Calculated properties

PBEsol gives LiS₄Ti₂ in Fd-3m a volume of 18.0 Å³/atom.
SevenNet-0 (machine-learned potential) gives Ga₂N₃Y in Immm an energy of formation of -0.60 eV/atom.
LDA gives VSe2 in P-3m1 (remark: not the ground state; doubtful) a net moment of 0.09 μB/atom.
PET-OMat-S (machine-learned potential) gives ZrHfMo2Si4 in Pmm2 an energy of formation of -0.36 eV/atom.
PBE predicts that Mg5CdO6 in P2/m has an energy of formation of -2.39 eV/atom.
PBEsol predicts that CN₅Nb₅Zr in P4mm has a lattice constant a of 3.126 Å, a lattice constant c of 13.29 Å, a density of 8.159 g/cm³ and a mean distance to the nearest neighbour of 2.171 Å.
PBE+U gives As₂K₂MnO₇ in P-42₁m an energy of formation of -2.02 eV/atom.
PBE predicts that Al₂N₇Sc₅ in C2/m (remark: doubtful: the gap is so narrow that the bands may be inverted) has a hole mass (harmonic mean over directions) of 0.400 m_e.
rev-vdW-DF2 gives Ti2Rh5Cu2Al5 in P4mm (remark: doubtful: it includes the strain energy of another functional's geometry) an energy of formation of -0.76 eV/atom.
LAK predicts that CdCeCuO₄ in I4mm (remark: doubtful: it includes the strain energy of another functional's geometry) has an energy of formation of -2.17 eV/atom.
SevenNet-0 (machine-learned potential) gives CaPd₅ in P6/mmm (+1.6% biaxial strain in the (0001) plane) a volume of 18.9 Å³/atom. In the lab, unstrained CaPd5 (P6/mmm) shows a volume of 16.15 Å³/atom (diffraction).
TPSS gives Mo₂NbS₃Se₃ in P3m1 (remark: doubtful: it includes the strain energy of another functional's geometry) an energy of formation of -0.80 eV/atom.
HSEsol gives CdMnSSe in R3m a largest spin moment on one atom of 4.404 μB.
PET-OMAD-S+D3(BJ) (machine-learned potential) gives LiNaSe₂ in P6₃/mmc a volume of 20.2 Å³/atom.
PBE predicts that β-MoSi2 in P6222 has a bulk modulus of 207 GPa. As measured, MoSi2 (tetragonal, I4/mmm) has a bulk modulus of 191.8 GPa (about 95% dense, 5.991 g/cc).
PBEsol gives As₃Ga₄P in Pc a hole mass (harmonic mean over directions) of 0.107 m_e.